Formula, Space group, Case, lab value, Method, Remark, Energy of formation [eV/atom]
MgPbS₂, "Cm, #8", -, -, vdW-DF-cx, doubtful, -1.03
vanadium-gallium (V₃Ga), "Cmmm, #65", -, -, SevenNet-0 (machine-learned potential), -, -0.08
Ge₃Si₂Sn, "Imm2, #44", -, -, optB88-vdW, -, 0.06
TiO2-II, Pbcn, -, TiO2 (phase not stated): formation enthalpy -939.7 kJ/mol (298.15 K), SCAN, doubtful: it includes the strain energy of another functional's geometry, -3.42
CN₄Ti₅, "I4/m, #87", -, -, PBEsol, -, -1.79
ordered BaTi₀.₅Zr₀.₅O₃, "P4/mmm, #123", -, -, r2SCAN+rVV10, doubtful: it includes the strain energy of another functional's geometry, -3.61
ordered In₀.₅Al₀.₅As₀.₇₅P₀.₂₅, "P1, #1", -, -, PBE+D3(BJ), doubtful: it includes the strain energy of another functional's geometry, -0.30
Sb₂SiSr, "P3m1, #156", -, -, MACE-MPA-0 (machine-learned potential), doubtful: it relaxed to a cell whose proportions differ from the given one's by over 8%, -0.01
Ga4TeSe2S, P3m1, -, -, PBE+D3(BJ), -, -0.50
C14 YOs2, P63/mmc, -, "formation enthalpy -74.4 kJ/mol, or -0.257 eV/atom (powder, direct synthesis calorimetry at 1473 K)", SevenNet-0 (machine-learned potential), -, -0.32
CN₂NbZr₂, "Imm2, #44", -, -, PBEsol, -, -1.45
GaIn₅N₆, "Cm, #8", -, -, PBEsol, doubtful: it includes the strain energy of another functional's geometry, -0.07
cubic lanthanum aluminum oxide, -, -, "LaAlO3 (perovskite, R-3c): formation enthalpy -1801.6 kJ/mol (298 K)", MACE-MPA-0+D3(BJ) (machine-learned potential), -, -3.58
gold dioxide (AuO₂), "Fd3̄m, #227", -, -, PBEsol, -, 0.25
N₅Sc₄Y, "R3̄m, #166", -, -, PET-OMAD-S (machine-learned potential), -, -2.03
Al₂GaScSe₆, "R3, #146", -, -, MACE-MPA-0 (machine-learned potential), -, -0.87
NiTi₂, "Fm3̄m, #225", -, NiTi2 (Fd-3m): formation enthalpy -20 kcal/mol (298 K), WC, -, 0.08
As₃Gd₂Mn₁₂P₄, "P6̄, #174", -, -, PBE+U, -, -0.54
PtCu5Al2, R-3m, -, -, PET-OMat-S (machine-learned potential), -, -0.27
MgZn, R-3m, -, MgZn (phase not stated): formation enthalpy -4 kcal/mol (298 K), PBE, -, 0.00
cubic RbGeBr3, Pm-3m, -, -, LDA, -, -1.38
NbTi3Si3Ge, Pm, -, -, r2SCAN, doubtful: it includes the strain energy of another functional's geometry, -0.46
CaHgI3, R3c, -, -, PBE+D3(BJ), doubtful: it includes the strain energy of another functional's geometry, -1.25
AgPd₂Ti, "Fm3̄m, #225", -, -, PBEsol, -, -0.36
Co₃Cu₂Pt₃, "R3m, #160", -, -, revPBE, doubtful: it includes the strain energy of another functional's geometry, 0.01
S₇SeTiW₃, "P3m1, #156", -, -, PBE+D3(BJ), -, -0.98
Sc3NiB2C2, C2/m, -, -, PBE, -, -0.36
Ga₂O₇Zn₄, "P6₃/mmc, #194", -, -, PBEsol, -, -1.63
KO₆ScTi₂, "P4/mmm, #123", -, -, LDA, -, -3.17
CsAlSiO4, P1, -, -, SevenNet-l3i5 (machine-learned potential), -, -2.75
6H-ZnS, P63mc, started as P63mc (form 2), "ZnS (β, F-43m): formation enthalpy -203 kJ/mol", PBEsol, doubtful: it includes the strain energy of another functional's geometry, -0.81
ScPd5, F-43m, -, -, PBE, -, -0.41